A15 Zr3Sn (Pm-3n) by DFT-PBEsol -> bulk modulus 112 GPa
CsCl-type CsI (Pm-3m), at 1 GPa by DFT (LDA) (remark: without LO-TO splitting) -> highest zone-center phonon frequency 78 cm⁻¹ [lab value: CsI (Pm-3m) at ambient pressure: highest zone-centre phonon = 63.71 cm⁻¹ (measured phonon dispersion)]
monoclinic SrAgIn (C2/m, #12) by DFT-r2SCAN -> resistivity at 300 K 36.5 μΩ cm
hexagonal Mg₂IrAl₃ (P6₃/mmc, #194) by DFT-PBEsol -> lowest optical phonon at the zone centre (negative if imaginary) 84.56 cm⁻¹, resistivity from phonons at 300 K (in the basal plane) 32.66 μΩ cm, resistivity from phonons at 300 K (along c) 18.60 μΩ cm, electron-phonon coupling constant λ 0.510, electrons' mean free path at 300 K 6.088 nm
Nb3Ta4Mo (P4/mmm) by DFT (LDA) -> density of states within about 0.2 eV of the Fermi level 1.264 states/eV per atom
rhombohedral In₂Al₂PAs₃ (R3m, #160) by DFT-HSE06 (remark: doubtful: it includes the strain energy of another functional's geometry) -> formation energy -0.47 eV per atom
tetragonal ScPdCuGe₂ (I4̄m2, #119), -1.2% biaxial strain parallel to (001) by r²SCAN+D3(BJ)-ATM -> volume 16.0 Å³ per atom
Ni2As (P4/nmm), on the lattice of Cu2As by DFT-PBEsol -> density of states within about 0.2 eV of the Fermi level 0.985 states/eV per atom, Drude plasma energy (mean over directions) 4.421 eV, Drude plasma energy (in the basal plane) 4.702 eV, Drude plasma energy (along c) 3.797 eV, resistivity times mean free path, ρλ (mean over directions) 8.197 10⁻¹⁶ Ω m², resistivity times mean free path, ρλ (in the basal plane) 7.465 10⁻¹⁶ Ω m²
monoclinic Ca₄Zn₂SbAsBi₂ (Cm, #8) by r²SCAN+D3(BJ)-ATM -> calculated band gap 0.48 eV
tetragonal TaNbCu₃Al₃ (P4mm, #99) by PET-OMAD-S (machine-learned potential) (remark: without LO-TO splitting) -> highest zone-center phonon frequency 344 cm⁻¹
triclinic TaV₃O₁₀ (P1, #1) by BEEF-vdW -> formation energy -2.40 eV per atom
hexagonal Ti₂PdN (P6₃/mmc, #194) by PET-MAD-S 1.6 (machine-learned potential) (remark: without LO-TO splitting) -> highest zone-center phonon frequency 611 cm⁻¹